Calculated properties

Calculations on TaAlCu4 [F-43m] with MACE-MPA-0 (machine-learned potential) yield a volume of 13 Å³ per atom. Calculations on BSeTiZr [R3m] with PBEsol yield a volume of 15 Å³ per atom. With r2SCAN, we obtain for ordered Mg0.5Hg0.5Se [I-42d] (-1% uniaxial strain along [001]) a volume of 28 Å³ per atom. Calculations on solid hydrogen peroxide (HO) [P41212] (+1.6% biaxial strain in the (110) plane) with r2SCAN+D3(BJ) yield a volume of 8 Å³ per atom. In the lab, unstrained HO (P41212) shows a volume of 8.24 Å³/atom (diffraction). Calculations on AuLaNaSb [F-43m] with r2SCAN yield a volume of 27 Å³ per atom. With HISS+SOC, we obtain for AlC2Zr [P4/mmm] a volume of 12 Å³ per atom. Calculations on MnFeB2 [Amm2] (+1.5% biaxial strain in the (001) plane) with PBEsol yield a volume of 8 Å³ per atom. With r2SCAN, we obtain for AlAuHf [P-6m2] a volume of 18 Å³ per atom. With PBEsol, we obtain for S4SrW [I41/a] a volume of 25 Å³ per atom. Calculations on InOF [P21/c] with PBEsol yield a volume of 13 Å³ per atom. As measured, InOF (Fddd) has a volume of 12.48 Å³/atom (diffraction). With BEEF-vdW, we obtain for AuCaLi [Imm2] (at 6 GPa) a volume of 20 Å³ per atom. Calculations on BaGaInMg2 [Fmm2] with r2SCAN+SOC yield a volume of 28 Å³ per atom.